compound & symmetry & system & observed & theory & remark & result \\
\hline
Pd2HfIn & Fm-3m & - & - & vdW-DF3-opt2 & - & volume 17.5 Å3/atom \\
α-cesium chloride & - & - & formation enthalpy -438 kJ/mol (298 K) & vdW-DF2 & - & formation energy from the elements -2.25 eV per atom \\
perovskite KMgF3 & Pm-3m & - & static permittivity 5.39 (single crystal, infrared reflectivity at room temperature) & BLYP & - & low-frequency dielectric constant 7.4 \\
NaCl-type rubidium iodide & - & - & zone-centre LO phonon 106 cm⁻¹ (NaCl structure, hyper-Raman) & r2SCAN0 & - & highest zone-center phonon frequency with LO-TO splitting 102 cm⁻¹; ωLO(Γ) 102 cm⁻¹ \\
Fe2Ge3 & P-4c2 & - & - & vdW-DF3-opt2 & - & calculated band gap 0.13 eV \\
CoF2 & P42/mnm & - & formation enthalpy -692 kJ/mol, or -2.391 eV/atom (single crystal, 298 K) & r2SCAN+D3 & D3 may have made this false & formation energy from the elements -2.24 eV per atom \\
theta-copper dialuminide & - & - & shear modulus 41.4 GPa (4.2 K, ultrasonic pulse-echo), Young's modulus 110 GPa, Poisson's ratio 0.34 & vdW-DF-cx & - & isotropic shear modulus 42.2 GPa; isotropic modulus of elasticity E 112 GPa; isotropic transverse contraction ratio 0.322; elastic stiffness c11 185 GPa; elastic stiffness c12 67.0 GPa; elastic stiffness c13 60.0 GPa \\
Mn3Ta2O8 & I41/a & - & volume 11.81 Å³/atom (100 K, diffraction) & LDA & - & volume 11.2 Å3/atom \\
half-Heusler titanium nickel tin & F-43m & - & Debye temperature 417 K (calorimetric, low-temperature specific heat) & LDA & - & speed of sound for longitudinal waves 5.77 km/s; speed of sound (shear) 3.20 km/s; Debye temperature 418 K \\
double perovskite Ca2InNbO6 & - & - & - & r2SCAN+D3 & of the electrons alone, at long wavelengths & optical index n 2.09; Δn 0.0280 \\
hexagonal MnPtGa & P63/mmc & - & - & r²SCAN & - & spin magnetic moment μS on the manganese atom 4.04 μB \\
Dy-211 (BaDy2CuO5) & - & - & volume 13.73 Å³/atom (diffraction) & revPBE & - & volume 14.4 Å3/atom \\
Pr3Ga3Ge2O10S3 & P-62c & - & - & SCAN & - & volume 15.5 Å3/atom \\
half-Heusler HfPdSn & F-43m & - & - & r2SCANh & - & formation energy from the elements -0.84 eV per atom \\
chalcopyrite copper indium sulfide & I-42d & - & Debye temperature 273 K (chalcopyrite, low-temperature limit, T to 0 K) & r2SCAN+rVV10 & - & speed of sound for longitudinal waves 4.84 km/s; speed of sound (shear) 2.35 km/s; Debye temperature 281 K \\
K4Nb6O17 & Pna21 & - & - & revPBE+D3 & - & highest zone-center phonon frequency with LO-TO splitting 918 cm⁻¹ \\
NaCeP2Se6 & P21/c & - & - & PBE+D3 & - & net spin moment 0.10 μ_B/atom \\
CdI2-type VCl2 & P-3m1 & - & a = 3.6, c = 5.84 Å (CdI2 type, 298 K) & PBE & - & c-axis length 6.888 Å \\
wurtzite-derived beryllium silicon nitride & - & geometry: r2SCAN & volume 8.36 Å³/atom (diffraction) & AFQMC & in a supercell of 16 atoms, carried to the infinite crystal by the RPA & volume 8.4 Å3/atom \\
LaIn3 & Pm-3m & - & formation enthalpy -209 kJ/mol (AuCu3 type, 298 K, calorimetry) & rev-vdW-DF2 & - & formation energy from the elements -0.51 eV per atom \\
rock-salt MgS & Fm-3m & - & zone-centre TO phonon 237 cm⁻¹ (NaCl type) & SCAN & - & TO phonon frequency at Γ 239 cm⁻¹ \\
C15 ytterbium dialuminide & - & - & - & B3LYP & - & volume 21.6 Å3/atom \\
PdSn2 & I41/acd & - & formation enthalpy -150 kJ/mol (at 300 K, by direct drop calorimetry) & PET-OMATPES (a learned potential that was trained on r2SCAN), at its own relaxed structure and not DFT's & - & formation energy from the elements -0.32 eV per atom \\
wurtzite-stannite copper cadmium germanium sulfide & - & - & - & r²SCAN & - & atomization energy per atom 3.58 eV per atom \\